Computed values

| Crystal | Space group | System | Method | Remark | Result | expt. |
|---|---|---|---|---|---|---|
| ordered InGa0.5Al0.5O3 | P-6m2 | - | HSE06 | - | calculated energy band gap 3.2 eV | - |
| Fe2PtNi | Cmmm | +3% biaxial strain in the (010) plane, other dimensions held | PBEsol | - | average nearest-neighbor distance 2.624 Å; shortest Fe–neighbor distance in the first coordination shell 2.624 Å; maximum first-shell bond length around iron 2.686 Å | - |
| KLaHf2O6 | Amm2 | - | r²SCAN | - | directional harmonic mean hole mass ⟨1/mh*⟩⁻¹ 1.369 m_0 | - |
| 2H-WSe2 | P63/mmc | -0.8% uniaxial strain along [1-100] | GFN1-xTB (tight binding) | - | lowest zone-centre optic mode frequency (negative when imaginary) 23.28 cm⁻¹ | - |
| SnZrBa6O2 | P4/mmm | [001] axis strained uniaxially by +3% | LDA | - | volume per atom 31 Å3/atom | - |
| Hf2Y2O7 pyrochlore | - | [001] axis strained uniaxially by -2% | SevenNet-0 (machine-learned potential) | - | volume per atom 13 Å3/atom | - |
| B20 NiSi | P213 | (001) plane strained biaxially by +2.4% | PBEsol | - | crystal density 6.371 g/cc; average nearest-neighbor distance 2.329 Å; shortest Ni–neighbor distance in the first coordination shell 2.329 Å; maximum first-shell bond length around nickel 2.485 Å; out-of-plane strain normal to (001) -3.308 % | unstrained NiSi (orthorhombic, Pnma): density 5.97 g/cm³ (calculated from X-ray lattice constants) |
| LiPbTiH6 | P4/nmm | - | rSCAN | doubtful: it includes the strain energy of another functional's geometry | energy relative to the F-43m ordering 19.25 meV atom⁻¹ | - |
| Al2IrLi | Fm-3m | - | PBE | - | volume per atom 14 Å3/atom | volume 13.54 Å³/atom (diffraction) |
| MoTe2 | - | sheet, -0.5% biaxial strain in its plane | HSE06 | - | calculated energy band gap 1.6 eV | - |
| AlMg | R-3m | - | PBE | without LO-TO splitting | maximum zone-center phonon frequency (no LO-TO splitting) 299 cm⁻¹ | - |
| TaBiSr2O6 | Amm2 | - | PBEsol | - | unit-cell edge length a 8.173 Å; cell parameter along the b axis 6.168 Å; c-axis lattice parameter 6.522 Å; crystal density 6.679 g/cc; average nearest-neighbor distance 2.085 Å; shortest Bi–neighbor distance in the first coordination shell 2.207 Å | - |
| Pt2NbSeTe5 | P3m1 | - | PBE+D3(BJ) | - | mean density of states in a window of roughly ±0.2 eV centred on EF 0.554 states/eV per atom | - |
| TcO2 | P21/c | - | PBE | - | mean density of states in a window of roughly ±0.4 eV centred on EF 0.534 states/eV per atom | - |
| ZB InAs | - | +1.5% strain along [111], no Poisson relaxation | LDA | without LO-TO splitting | maximum zone-center phonon frequency (no LO-TO splitting) 211 cm⁻¹ | unstrained InAs (F-43m): highest zone-centre phonon 221.8 cm⁻¹ (polycrystal, 295 K, micro-Raman) |
| Mo6NiS8 | R-3 | at 8 GPa | LDA | - | total magnetic moment per atom 0.0 μ_B/atom | - |
| NiPtV | Pmmm | (001) plane strained biaxially by -1.5% | WC | - | mean density of states in a window of roughly ±0.2 eV centred on EF 0.765 states/eV per atom | - |
| shandite-type Sn2Co3S2 | - | spins antiparallel between neighbouring (0001) planes | r²SCAN | - | total magnetic moment per atom 0.0 μ_B/atom | Sn2Co3S2 (R-3m): saturation moment per atom 0.1412 μB (single crystal, 50 K, saturation magnetisation from M-H loop) |
| FeCrCaO4 | Pmmn | - | PBE+U | - | largest local spin magnetic moment μ_spin 4.250 μ_B | - |
| In2AlGa3N6 | P31m | [1-100] axis strained uniaxially by -1.5% | GFN1-xTB (tight binding) | - | energy difference ΔE with respect to the unstrained lattice 1.136 meV atom⁻¹; longitudinal stress in uniaxial tension (+) or compression (−) -1.752 GPa | - |
| MoP2 | C2/m | [010] axis strained uniaxially by +2% | LDA | - | mean density of states in a window of roughly ±0.2 eV centred on EF 0.254 states/eV per atom; energy difference ΔE with respect to the unstrained lattice 5.047 meV atom⁻¹; longitudinal stress in uniaxial tension (+) or compression (−) 5.514 GPa | - |
| YB5C | P4mm | - | MACE-MPA-0 (machine-learned potential) | - | volume per atom 10 Å3/atom | - |
| ordered Mg0.5Zn0.5O | R-3m | - | GW (G0W0 from PBE) | - | calculated energy band gap 4.9 eV | Mg0.5Zn0.5O (alloy): band gap 4.5 eV (film) |
| Sn2ZrSiO8 | C2/m | - | PBE | - | E_f -2.2 eV atom⁻¹ | - |